CuAu-type BiNa
functional: PBE
heat of formation: -0.31 eV/atom
experiment: formation enthalpy = -63.5 kJ/mol (powder)

GeSe₄Sn [P2/m, no. 10], ultrathin sheet, 1 layer
functional: LDA
remark: doubtful: it includes the strain energy of another functional's geometry
heat of formation: -0.17 eV/atom

Cd₃Nb₂P₄ [P4̄3m, no. 215]
functional: PET-OMAD-S (machine-learned potential)
heat of formation: -0.07 eV/atom

AgBiK₂ [Cmcm, no. 63]
functional: PET-OMat-S (machine-learned potential)
heat of formation: -0.33 eV/atom

phenacite-type Ge₃N₄
functional: LDA
remark: doubtful: it includes the strain energy of another functional's geometry
heat of formation: -0.33 eV/atom
experiment: Ge3N4 (phase not stated): formation enthalpy = -65.3 kJ/mol (298 K)

Mg₂O₆SiTi [Cm, no. 8]
functional: WC
heat of formation: -2.87 eV/atom

tetradymite-type Sb₂SeTe₂ [R3̄m, no. 166]
functional: MACE-MPA-0+D3(BJ) (machine-learned potential)
heat of formation: -0.21 eV/atom

CN₂Nb₂Ta [Immm, no. 71]
functional: rev-vdW-DF2
remark: doubtful: it includes the strain energy of another functional's geometry
heat of formation: -1.06 eV/atom

BiSbSe₂Te [R3m, no. 160], ultrathin sheet, 1 layer
functional: PET-OMat-S+D3(BJ) (machine-learned potential)
heat of formation: -0.18 eV/atom

B₃GaN₂P₂ [Cm, no. 8]
functional: PBEsol
heat of formation: -0.22 eV/atom

Ta3Pb3SeS5 [P31m]
functional: PET-OMat-S (machine-learned potential)
heat of formation: -0.83 eV/atom

CaO₃Sn [R3̄, no. 148]
functional: PBE
heat of formation: -2.25 eV/atom